DFT results

Compound; Symmetry; Case; Functional; Remark; Result; expt.
TiTaO4; I-4m2; -2% uniaxial strain along [100]; GGA-PBE; -; V/N 12.7 Å³/atom; -
hexagonal RbPb2PBr2; P-6m2, #187; +2% biaxial strain in the (0001) plane; GGA-PBEsol; -; V/N 32.1 Å³/atom; -
tetragonal MnNi2; I4/mmm, #139; -; GGA-PBEsol; "not the ground state; doubtful"; largest atomic spin magnetic moment 0.568 Bohr magnetons; -
tetragonal perovskite lead titanium oxide; -; -; r²SCAN; doubtful; conduction-band effective mass 0.94 m_0; -
orthorhombic lithium bisulfide (LiHS); Ama2, #40; +6.75% shear strain between [001] and [010]; PBE+D3; -; theoretical direct band gap 3.377 eV; -
cubic Cs2AgAlBr6; Fm-3m, #225; -; GGA-PBE; -; "crystallographic density D_x 4.460 g/cm^3; avg. NN distance r_NN 2.856 angstrom; length of lattice vector a 10.94 angstrom; mean Al-site bond distance (CN = 6) 2.558 angstrom"; -
orthorhombic Ag6InSn; Pmm2, #25; -; LDA; -; mean density of states in a window of roughly ±0.2 eV centred on E_F 0.315 states/eV per atom; -
SrPb3; Pm-3m; +3% biaxial strain in the (111) plane; PET-OMAD-S (machine-learned potential); -; "E_strained − E_unstrained 10.93 meV atom⁻¹; mean in-plane stress σ_∥ (positive = tensile) 1.782 GPa"; -
tetragonal Li4SrSe2I2; P4/mmm, #123; -1% uniaxial strain along [110]; GGA-PBE; -; harmonic average of the effective mass of holes over crystal directions 0.693 m_0; -
orthorhombic ordered In0.5Al0.5As0.5P0.5; Pmm2, #25; -; PBE0; -; theoretical energy band gap 2.48 eV; -
trigonal ordered ZnS0.5Se0.5; P3m1, #156; -; PW91; doubtful: it includes the strain energy of another functional's geometry; ΔE_f -0.76 eV/atom; -
tetragonal plumbous oxide; -; -; PET-MAD-S 1.6+D3(BJ) (machine-learned potential); -; V/N 20.7 Å³/atom; volume 19.63 Å³/atom (78 K, diffraction)